Lattice constant a: theory against experiment

### delafossite LaCuO2 (R-3m)
| source | value | notes |
|---|---|---|
| LDA | 3.797 Å | calculated |
| r2SCAN | 3.845 Å | calculated |
| PBE0 | 3.835 Å | calculated |
| measured | 3.833 Å | delafossite |

### Li6NiCl8 (Fm-3m)
| source | value | notes |
|---|---|---|
| LDA | 9.88 Å | calculated |
| PBE | 10.27 Å | calculated |
| measured | 10.235 Å | powder, X-ray diffraction |

### UPS (P4/nmm)
| source | value | notes |
|---|---|---|
| PBEsol | 3.713 Å | calculated |
| measured | 3.813 Å | diffraction |

### zircon-type GdAsO4
| source | value | notes |
|---|---|---|
| PBEsol | 7.138 Å | calculated |
| PBE+U | 7.251 Å | calculated |
| measured | 7.14 Å | diffraction |
| measured | 7.138 Å | zircon |
| measured | 7.133 Å | zircon |

### EuCo2Si2 (I4/mmm)
| source | value | notes |
|---|---|---|
| PBE | 3.915 Å | calculated |
| PBEsol | 3.862 Å | calculated |
| measured | 3.913 Å | 30 K, synchrotron powder diffraction |

### Sr2ZnSn2OS6 (P-421m)
| source | value | notes |
|---|---|---|
| r2SCAN | 9.703 Å | calculated |
| HSE06 | 9.721 Å | calculated |
| PBE | 9.779 Å | calculated |
| measured | 9.664 Å | tetragonal |

### chalcopyrite-type NaPN2
| source | value | notes |
|---|---|---|
| r2SCAN | 4.959 Å | calculated |
| PBEsol | 4.967 Å | calculated |
| measured | 4.972 Å | quoted from Landskron et al. |

### skutterudite CeFe4P12
| source | value | notes |
|---|---|---|
| PBEsol | 7.703 Å | calculated |
| LDA | 7.67 Å | calculated |
| PBE | 7.787 Å | calculated |
| measured | 7.792 Å | filled skutterudite, cubic, single crystal, 297 K, X-ray azimuthal scan of 002 reflection |

### HfRuSi (P-62m)
| source | value | notes |
|---|---|---|
| r2SCAN | 6.623 Å | calculated |
| measured | 6.643 Å | - |

### ScCo6Ge6 (P6/mmm)
| source | value | notes |
|---|---|---|
| PBE | 5.051 Å | calculated |
| r2SCAN | 5.001 Å | calculated |
| measured | 5.056 Å | HfFe6Ge6 type |

### P-AuBr
| source | value | notes |
|---|---|---|
| rev-vdW-DF2 | 4.177 Å | calculated |
| r²SCAN+D3(BJ) | 4.196 Å | calculated |
| PBE+D3(BJ) | 4.205 Å | calculated |
| measured | 4.296 Å | diffraction |

### Mg4Nb2O9 (P-3c1)
| source | value | notes |
|---|---|---|
| HSE06 | 5.148 Å | calculated |
| PBE | 5.206 Å | calculated |
| PBEsol | 5.161 Å | calculated |
| measured | 5.161 Å | diffraction |
| measured | 5.171 Å | Nb2Mn4O9 type |